Simulation summary

Within r2SCAN meta-GGA, Hf2Nb2NiPd (space group P4mm) is found to have a volume of 17.4 Å³ per atom.
trigonal Ga7InS2Se6 (space group P3m1) ([11-20] axis strained uniaxially by -2%) was studied in r2SCAN+D3(BJ)-ATM, where its volume equals 24.3 Å³ per atom.
In experiments on unstrained HfGe2 (Cmcm), the volume is 18.03 Å³/atom (diffraction). Within r2SCAN+D3(BJ)-ATM, HfGe2 (space group Cmcm) (-0.75% biaxial strain in the (001) plane) is found to have a volume of 17.4 Å³ per atom.
Within r2SCAN+D3(BJ), hexagonal BCTa2 (space group P-6m2) is found to have a volume of 13.5 Å³ per atom.
As measured, SrNb2O6 (P21/c) has a volume of 13.18 Å³/atom (diffraction). SrNb2O6 (space group C2/m) was studied in DFT (PBEsol), where its volume equals 14.5 Å³ per atom.
Within WC, trigonal AuCu2In2 (space group P3m1) is found to have a volume of 17.5 Å³ per atom.
BaSrZn2O4 (space group Pmn21) was studied in rigid-ion Morse (force field), where its volume equals 14.7 Å³ per atom.
hexagonal Al3Pd2Sr (space group P6/mmm) was studied in HISS, where its volume equals 18.9 Å³ per atom.
orthorhombic AuBr3Fr4 (space group Cmmm) was studied in PET-MAD-S 1.6 (machine-learned potential), where its volume equals 49.3 Å³ per atom.
tetragonal Ni8Pd (space group I4/mmm) was studied in vdW-DF2, where its volume equals 12.4 Å³ per atom.
Within MACE-MPA-0 (machine-learned potential), tetragonal MgRhY2 (space group P4/mmm) is found to have a volume of 24.0 Å³ per atom.
cubic AgAuBaCa (space group F-43m) was studied in r2SCAN meta-GGA, where its volume equals 28.7 Å³ per atom.
Within HSE06 hybrid DFT, tetragonal AsCuV (space group P4/nmm) is found to have a volume of 14.1 Å³ per atom.
monoclinic Ge2SbScTe5 (space group Cm) was studied in ωB97X, where its volume equals 33.1 Å³ per atom.
Within DFT (PBEsol), tetragonal ordered Sn0.9Si0.1 (space group I-4) is found to have a volume of 33.1 Å³ per atom.
orthorhombic HgMg2Te4Zn (space group Pmm2) (ε_biax = -0.8% in the (100) plane) was studied in DFT (PBEsol), where its volume equals 31.9 Å³ per atom.